With DFT-LDA, we obtain for calcite-type ScBO3 in R-3c (+1.2% biaxial strain in the (0001) plane) an average volume per atom of 9.8 A^3/atom. In the lab, unstrained ScBO3 (R-3c) shows a volume of 9.93 Å³/atom (diffraction). With rev-vdW-DF2, we obtain for ordered GeS0.25Se0.75 in Pmc2_1 (-1% uniaxial deformation along [100]) an average volume per atom of 22.8 A^3/atom. Calculations on La2GeBr2 in R-3m with DFT-LDA yield an average volume per atom of 31.6 A^3/atom. Calculations on Hg3Al in I4/mmm with DFT (PBEsol) yield an average volume per atom of 21.9 A^3/atom. Calculations on 1T-tin diselenide (biaxially strained by -3% in the (0001) plane) with rev-vdW-DF2 yield an average volume per atom of 26.2 A^3/atom. As measured, unstrained SnSe2 (P-3m1) has a volume of 25.73 Å³/atom (diffraction). Calculations on TaCo2Cu in P3m1 with MACE-MPA-0 (machine-learned potential) yield an average volume per atom of 13.2 A^3/atom. With DFT (PBE), we obtain for HgPbO3 in R32 (biaxially strained by +1% in the (0001) plane) an average volume per atom of 15.4 A^3/atom. Calculations on Th2MnN3 in C2/m with MACE-MPA-0 (machine-learned potential) yield an average volume per atom of 14.4 A^3/atom. With MACE-MPA-0 (machine-learned potential), we obtain for SrTiO3 (strontium titanate) in P4mm an average volume per atom of 12.3 A^3/atom. Measurements on SrTiO3 (Pm-3m) find a volume of 11.91 Å³/atom (diffraction). With DFT (PBE), we obtain for NaCoZr2Cl11 in C2/m an average volume per atom of 26.3 A^3/atom. Calculations on Mg2ZnO3 in Immm (biaxially strained by -1% in the (010) plane) with PET-MAD-S 1.6 (machine-learned potential) yield an average volume per atom of 9.3 A^3/atom. Calculations on ordered HfGe0.5Sn0.5 in R3m with DFT (PBE) yield an average volume per atom of 23.0 A^3/atom.